- vacancy-ordered double perovskite Cs2ZrBr6: r2SCAN volume 36.9 Å³ per atom
- Y2CoCH2 [Immm]: r2SCAN volume 13.4 Å³ per atom
- NbReO6 [P21/m]: r2SCAN+rVV10 volume 13.3 Å³ per atom
- LuIrIn5 [P4/mmm]: r2SCAN volume 22.5 Å³ per atom
- MgI2O8 [C2/c]: r2SCAN volume 12.4 Å³ per atom
- Tl2ZnCl4 [I-42m]: r2SCAN volume 29.5 Å³ per atom
- Rb2Ba2V3F12 [R-3]: r2SCAN+rVV10 volume 15.2 Å³ per atom
- UMo4Ir15 [R-3m]: r2SCAN volume 14.8 Å³ per atom
- RbXeF5 [Cmc21]: r2SCAN volume 21.4 Å³ per atom
- Ca6Lu3Ir [P63/mmc]: r2SCAN volume 35.8 Å³ per atom
- RbCu2VO5 [P4mm]: r2SCAN volume 15.2 Å³ per atom
- RbPaSe3 [Pm-3m]: r2SCAN+rVV10 volume 32.8 Å³ per atom
- YNi2O4 [I41/a]: r2SCAN volume 10.5 Å³ per atom
- PaO2F [Pnma]: r2SCAN volume 12.3 Å³ per atom
- full-Heusler Fe2VSi: r2SCAN volume 11.2 Å³ per atom [experiment: volume 11.15 Å³/atom (diffraction)]
- Ti2FeAl [P4/mmm]: PBE volume 14.8 Å³ per atom
- ordered Mn2Ga0.5Al0.5 [P4/mmm]: PBEsol volume 11.2 Å³ per atom
- LaGdAu2 [Fm-3m]: r2SCAN volume 25.3 Å³ per atom
- B1 TaC: PBE volume 11.2 Å³ per atom [experiment: volume 11.04 Å³/atom (diffraction)]
- CsGaS3 [P21/c]: r2SCAN+rVV10 volume 28.3 Å³ per atom
- Li2CuAl [F-43m]: PBE volume 13.8 Å³ per atom
- Li2CaCd4P4 [R-3m]: r2SCAN volume 20.6 Å³ per atom
- NaPb2FeO6 [Pm]: r2SCAN+U volume 13.5 Å³ per atom
- CaPt(CN)4 [P4/mmm]: r2SCAN volume 17.4 Å³ per atom
- Ba3MnSe5 [I4/mcm]: r2SCAN+rVV10 volume 29.9 Å³ per atom
- Eu2H3Cl [P-3m1]: r2SCAN volume 15.8 Å³ per atom
- Cs2MnS2 [Ibam]: r2SCAN volume 32.9 Å³ per atom [experiment: volume 33.54 Å³/atom (diffraction)]
- BiBr2Cl [Imma]: PBE volume 50.9 Å³ per atom
- Pr6Fe13Sb [I4/mcm]: r2SCAN volume 19.7 Å³ per atom
- Nb3V3Sn2 [R32]: PBE volume 17.1 Å³ per atom
- RbVMoCl6 [P3m1]: PBE volume 30.4 Å³ per atom
- SrNi3O6 [Cmcm]: r2SCAN volume 12.2 Å³ per atom